First-principles data

Q: What does MS1 give for hcp zinc metal (input structure: Cmcm, No. 63)?
A: The average DOS within approximately ±0.2 eV of the Fermi level is 0.180 states/eV per atom, the average band velocity magnitude at EF is 15.10 10⁵ m/s and the structural energy difference ΔE relative to the hcp phase is 0.00 meV/atom.

Task: estimate the r2SCAN result for SnGe2C in R3m, #160 (P = 4 GPa).
Answer: lattice parameter a 3.730 Å, unit cell dimension c 18.53 Å, volumetric mass density 6.158 g/cm^3, mean nearest-neighbour distance 2.141 Å, smallest first-neighbour distance of tin 2.256 Å and d_max from Sn to its first coordination shell 2.256 Å

Q: What does TM give for Sr2TiRuO6 in I4/m, #87 (P = 20 GPa)?
A: The average DOS within approximately ±0.2 eV of the Fermi level is 0.210 states/eV per atom, the near-EF spin polarization is -89.03 % and the max. atomic spin moment ms is 1.354 Bohr magnetons.

Task: estimate the vdW-DF-C09 result for MnFe2Pd3 in P4/mmm, #123 (in the unit cell of MnFe2Co3).
Answer: magnetic moment 1.71 μB per atom

Q: What does r2SCAN give for Ta2MoCr in Fm-3m?
A: The average DOS within approximately ±0.2 eV of the Fermi level is 0.872 states/eV per atom and the average band velocity magnitude at EF is 5.424 10⁵ m/s.

Q: What does PBEsol give for RbLaSe2 in R-3m, #166 (remark: without LO-TO splitting)?
A: The top zone-centre optical mode is 164 cm⁻¹.

Experiment gives Rb2SnCl6 (Fm-3m) an optical gap of 4.42 eV (powder, diffuse reflectance).
Q: What does evGW0@r²SCAN give for vacancy-ordered double perovskite Rb2SnCl6 in Fm-3m?
A: The computed minimum direct energy gap is 5.773 eV.

Task: estimate the r²SCAN+SOC result for GeSiC in P3m1, #156 (-3% uniaxial deformation along [0001], cell otherwise fixed).
Answer: average DOS within approximately ±0.2 eV of the Fermi level 0.165 states/eV per atom, ΔE vs. the undeformed cell 13.60 meV/atom and axial stress under uniaxial loading (tensile positive) -10.38 GPa

Task: estimate the r2SCAN result for K2PdO2 in Cmc21.
Answer: lowest optical-branch frequency at the BZ center (negative for an imaginary mode) 24.44 cm⁻¹

Q: What does PBEsol give for Mo3W3Pt2 in R32?
A: The volumetric mass density is 16.62 g/cm^3, the mean nearest-neighbour distance is 2.558 Å, the lattice parameter a is 7.030 Å, the unit cell dimension c is 8.610 Å and the mean W-site bond distance (CN = 14) is 2.889 Å.

Q: What does HSE06 give for B5NAs4 in Imm2, #44?
A: The formation energy from the elements is -0.02 eV/atom.

Task: estimate the PBEsol result for Zn3SeTe2 in Pmm2, #25.
Answer: computed minimum direct energy gap 0.880 eV

Q: What does LDA (VWN) give for Zr3TiPd2 in Amm2, #38?
A: The average DOS within approximately ±0.4 eV of the Fermi level is 0.788 states/eV per atom.

Q: What does r2SCAN give for Sc4PTe4 in C2/m, #12?
A: The mean P-site bond distance (CN = 6) is 2.694 Å.

Task: estimate the r2SCAN result for HfZn in P4/nmm (remark: without LO-TO splitting).
Answer: top zone-centre optical mode 177 cm⁻¹

Q: What does r²SCAN+D3(BJ) give for Sc3In3AlGaN8 in P2/m, #10?
A: The frequency of the highest optical mode at Γ in the computed cell is 670.9 cm⁻¹ and the ΔE_mix vs. P2/m Sc3In3Ga2N8 and P2/m Sc3In3Al2N8 is 0.105 meV/atom.